DFT results

Formula  Space group  System  Method  Average volume per atom [Å^3/atom]  lab value
GaAl3N4  P-43m  +1% biaxial strain in the (001) plane  WC  10.8  -
Cs2KScI6  Fm-3m  -  GGA-PBEsol  45.9  -
WSiC2  P3m1  +1% uniaxial strain along [11-20]  PET-OMat-S (machine-learned potential)  11.7  -
SiO2  P6222  +2.4% biaxial strain in the (0001) plane  non-SCC DFTB (tight binding)  13.2  unstrained SiO2 (P6222): volume = 13.23 Å³/atom (diffraction)